Calculated properties

compound & space group & system & functional & remark & result & measured \\
\hline
scheelite-type yttrium orthovanadate & - & gadolinium incorporated on the yttrium sublattice, 1 out of 4 & HISS & - & calculated widest gap near the Fermi level 5.369 eV; calculated gap between filled and empty levels 5.369 eV; net spin moment of the cell 7 μB; largest spin moment on one atom 6.949 μB & undoped YVO4 (I41/amd): optical gap 4.0 eV (absorption edge, approximate) \\
tetragonal SrSc₂In₃ & P4/mmm, #123 & - & PBEsol & - & bulk modulus 54 GPa & - \\
Ti4SiC2Sb & P-6m2 & neutral C vacancy, 32-atom cell, from the pure elements & PBEsol & - & defect formation energy 2.84 eV & - \\
hexagonal Mg₁₄InBi & P-6m2, #187 & - & r2SCAN & - & density of states within about 0.4 eV of the Fermi level 0.388 states/eV per atom & - \\
orthorhombic iridium monoboride (IrB) & Cmcm, #63 & (100) surface plane, 10.1 Å thin film & r2SCAN & - & surface energy 2.54 J/m2 & - \\
tetragonal Sc₄RuCo & I422, #97 & (100) surface plane, 15.6 Å thin film & r2SCAN+rVV10 & - & surface energy 1.46 J/m2 & - \\
trigonal BiGaTeO₆ & P312, #149 & - & r2SCAN & - & mean electron mass 0.50 m_e & - \\
monoclinic IGZO (InGaZnO₄) & Cm, #8 & - & HSE12 & - & calculated band gap 3.47 eV & InGaZnO4 (R-3m): band gap 3.27 eV (powder, optical gap) \\
Mg3La3AuIn2 & P-62m & (10-10) surface, 19.9 Å film & BLYP & - & work function 2.09 eV & - \\
monoclinic Ta₅Cu & C2/m, #12 & - & PBEsol & - & bulk modulus 202 GPa & - \\
Ta5GaSi2 & I4/mcm & neutral Ta vacancy (4-fold site), 32-atom cell & LDA & - & density of states within about 0.4 eV of the Fermi level 0.427 states/eV per atom & - \\
orthorhombic TiSb₂P₂ & Amm2, #38 & - & HSE06 & - & density of states within about 0.4 eV of the Fermi level 0.342 states/eV per atom; shear modulus (Hill average) 30.92 GPa; Young's modulus (Hill average) 82.30 GPa; highest zone-centre vibration of the computed cell 335.6 cm⁻¹; Poisson's ratio (Hill average) 0.331; longitudinal speed of sound in a polycrystal 4.691 km/s & - \\
hexagonal Hf₄AlC₂Sb & P-6m2, #187 & bismuth incorporated on the antimony sublattice, 1 out of 4 & mBEEF & doubtful: it includes the strain energy of another functional's geometry & substitution energy 0.74 eV & - \\
tetragonal Fe₁₄AlSi & P4/mmm, #123 & neutral iron vacancy defect (site 4 of 5), 32-atom supercell & r2SCAN & - & density of states within about 0.4 eV of the Fermi level 0.589 states/eV per atom; spin polarisation near the Fermi level -41.58 %; net spin moment of the cell 69.17 μB; largest spin moment on one atom 2.877 μB & - \\
orthorhombic Hf₅Ga₂Sb & Fmmm, #69 & tin incorporated on the antimony sublattice, 1 out of 4 & rev-vdW-DF2 & - & density of states within about 0.4 eV of the Fermi level 1.012 states/eV per atom & - \\
CoCu & P3m1 & Ni substituting for Cu (site 4 of 4), 25% Ni & AM05 & - & density of states within about 0.4 eV of the Fermi level 0.835 states/eV per atom; spin polarisation near the Fermi level -47.19 %; net spin moment of the cell 6.632 μB; largest spin moment on one atom 1.710 μB & - \\